Q: What does PET-OMat-S (machine-learned potential) give for Mo3FeAl2 intermetallic in P4mm?
A: The volume is 14.7 Å³/atom.

Q: What does PBE give for CsBa3 intermetallic in Fm-3m?
A: The volume is 60.6 Å³/atom.

Task: estimate the PBE result for otavite (CCdO3).
Answer: volume 12.1 Å³/atom
When it is measured, the volume is 11.39 Å³/atom (diffraction).

Task: estimate the MACE-MPA-0 (machine-learned potential) result for ClO3Rb in R3m.
Answer: volume 19.9 Å³/atom
In the lab, ClO3Rb (R3m) shows a volume of 17.51 Å³/atom (diffraction).

Q: What does PBEsol give for CaSeTe3Y2 in Pm?
A: The volume is 31.4 Å³/atom.

Q: What does PET-MAD-S 1.6+D3(BJ) (machine-learned potential) give for AlBP2 in R3m?
A: The volume is 15.7 Å³/atom.

Q: What does PBE give for CGe3 in P6_3mc?
A: The volume is 17.8 Å³/atom.

Q: What does MACE-MPA-0+D3(BJ) (machine-learned potential) give for Al2Ga2GeO8 in C2/m?
A: The volume is 10.4 Å³/atom.

Q: What does SevenNet-0 (machine-learned potential) give for paraelectric LiNbO3?
A: The volume is 11.2 Å³/atom.
Experiment gives it a volume of 10.29 Å³/atom (diffraction).

Task: estimate the r²SCAN result for Mg3S2Se2Zn in Cm.
Answer: volume 23.5 Å³/atom

Q: What does PBEsol give for BGaNSb in R3m?
A: The volume is 15.0 Å³/atom.

Task: estimate the LDA result for the indium aluminum gallium nitride In9Al2GaN12 in P31m.
Answer: volume 14.1 Å³/atom

Task: estimate the LDA result for AsClS2Sn4 in Pm.
Answer: volume 24.0 Å³/atom

Task: estimate the r²SCAN result for Ag4BC3 in P-6m2.
Answer: volume 13.8 Å³/atom

Task: estimate the MACE-MPA-0 (machine-learned potential) result for spinel MgO4Rh2.
Answer: volume 11.6 Å³/atom
Measurements on it find a volume of 11.08 Å³/atom (diffraction).

Task: estimate the PBEsol result for Li6S3Sb2Se3 in P1.
Answer: volume 20.8 Å³/atom

Task: estimate the PBE result for the ruthenium aluminum germanide Ru4AlGe3 in Im-3m.
Answer: volume 13.8 Å³/atom

Q: What does PBE give for ordered Cd0.8Zn0.2Te in Imm2?
A: The volume is 34.8 Å³/atom.

Task: estimate the PBEsol result for CoNiCu intermetallic in Imm2.
Answer: volume 10.8 Å³/atom

Q: What does PBE+D3(BJ) give for Ge2P6Pb3Sn in P31m?
A: The volume is 27.8 Å³/atom.

Task: estimate the PBE result for ordered Sn0.375Ge0.625 in Cm.
Answer: volume 28.5 Å³/atom

Q: What does LDA give for GeCSi6 in Cm?
A: The volume is 17.3 Å³/atom.

Q: What does revPBE+D3(BJ) give for anatase-type O2Sn?
A: The volume is 14.2 Å³/atom.
Experiment gives O2Sn (P42/mnm) a volume of 11.91 Å³/atom (diffraction).

Task: estimate the rev-vdW-DF2 result for rhombohedral Bi2Se3 in R-3m.
Answer: volume 29.0 Å³/atom
Experimentally, it has a volume of 28.38 Å³/atom (diffraction).

Task: estimate the r²SCAN result for the silver copper sulfide AgCuS in Pnma.
Answer: volume 17.8 Å³/atom
Measurements on AgCuS (Pmc21) find a volume of 17.58 Å³/atom (13 K, diffraction).

Task: estimate the PBE result for D019 WCo3 in P63/mmc.
Answer: volume 11.6 Å³/atom
In the lab, it shows a volume of 11.69 Å³/atom (diffraction).

Task: estimate the r²SCAN result for OSeZr in P2_13.
Answer: volume 16.6 Å³/atom

Q: What does LDA give for ordered SnTe0.5Se1.5 in C2/m?
A: The volume is 26.3 Å³/atom.

Task: estimate the rigid-ion Morse (force field) result for the zirconium oxide ZrO2 in Pca2_1.
Answer: volume 11.4 Å³/atom
Measurements on ZrO2 (Pca21) find a volume of 11.28 Å³/atom (diffraction).

Q: What does r²SCAN give for BSb in F-43m?
A: The volume is 18.2 Å³/atom.

Q: What does PBEsol give for Rb2Pd3Se4 in Fddd?
A: The volume is 26.3 Å³/atom.

Q: What does LDA give for PbCdTe2 in R-3m?
A: The volume is 29.2 Å³/atom.